Calculated properties

Q: What does r²SCAN give for YRhIrSi2 (P4/nmm)?
A: The volume is 16.3 Å³ per atom.

Task: estimate the r²SCAN result for La3Sn2Si (C2/m).
Answer: formation energy -0.86 eV per atom

Task: estimate the r2SCAN, with a core hole result for Cs3MoO3 (R-3) (element: Mo).
Answer: mean Mo 3d5/2 binding energy with a core hole 229.11 eV and range of the Mo 3d5/2 binding energies over the sites 0.00 eV

Q: What does r2SCAN+rVV10 give for potassium lanthanum sulfide (R-3m)?
A: The density is 3.51 g/cm³ and the cohesive energy is 5.03 eV/atom.

Q: What does r²SCAN give for half-Heusler TiRuSb?
A: The volume is 19.2 Å³ per atom.

Task: estimate the evGW0 from r2SCAN result for gahnite (zinc aluminate).
Answer: least direct gap by evGW0 7.61 eV

Task: estimate the r2SCAN+rVV10 result for CsLuZnSe3 (Cmcm).
Answer: formation energy -1.62 eV per atom

Q: What does HSE06 give for ZnIr2Se4 (Fd-3m)?
A: The calculated band gap is 1.64 eV.

Q: What does r2SCAN+U give for Y2Mn4O7 (C2/m)?
A: The calculated least direct gap is 2.87 eV.

Task: estimate the r2SCAN+U result for ilmenite-type NiMnO3 (R-3).
Answer: calculated least direct gap 2.44 eV
Experimentally, NiMnO3 (rhombohedral, R-3) has a band gap of 2.2 eV (nanostructure, UV-visible absorption).

Task: estimate the r2SCAN+rVV10 result for MoTcCl7 (P1).
Answer: density 3.59 g/cm³, energy above competing phases 55 meV/atom and cohesive energy 3.51 eV/atom

Q: What does GGA-PBE give for LuYO3 (Cm) (compare: mixture)?
A: The volume in PBE is 13.60 Å³ per atom and the formation energy in PBE is -3.503 eV per atom.

Q: What does r²SCAN give for CuAu-type NaBi?
A: The net magnetic moment is 0.00 μB per atom.

Task: estimate the r2SCAN+D4 result for Te2O2F8 (P-1).
Answer: volume 14.1 Å³ per atom

Q: What does r²SCAN give for UCuSn (P63mc)?
A: The net magnetic moment is 0.00 μB per atom.

Task: estimate the r²SCAN result for LiBeN (P213).
Answer: density 2.16 g/cm³, energy above competing phases 46 meV/atom and cohesive energy 4.34 eV/atom

Q: What does r2SCAN+U+V give for WMoCl6 (R32) (element: Mo)?
A: The mean U by linear response in r2SCAN is 3.69 eV and the mean V to the ligands by linear response in r2SCAN is 0.40 eV.

Task: estimate the r2SCAN+U result for KV2F5 (Imm2).
Answer: largest atomic moment 2.21 μB, magnetisation 0.00 T and lead of parallel spins over the best other order -16 meV per magnetic atom

Task: estimate the r²SCAN result for La4Co3O10 (I4/mmm).
Answer: density 7.21 g/cm³, energy above competing phases 32 meV/atom, cohesive energy 6.13 eV/atom and states at Fermi level 0.28 per eV per atom

Q: What does r²SCAN give for ThOs2O6 (P21/m)?
A: The calculated band gap is 0.11 eV.

Q: What does r2SCAN+rVV10 give for Rb2AgCl4 (P4/mmm)?
A: The calculated band gap is 0.70 eV.

Task: estimate the r2SCAN+rVV10 result for Rb4I3 (I4/mmm).
Answer: formation energy -1.41 eV per atom

Q: What does a switching path (energies and Berry phases in r2SCAN+U) give for CrGeO3(OH) (Pm)?
A: The ideal switching field is 18.8 MV/cm.

Q: What does r²SCAN give for RbLuO2 (R-3m)?
A: The electronic permittivity is 3.53, the lowest optical vibration at Γ is 70 cm⁻¹ and the highest vibration at Γ, with the longitudinal shift is 496 cm⁻¹.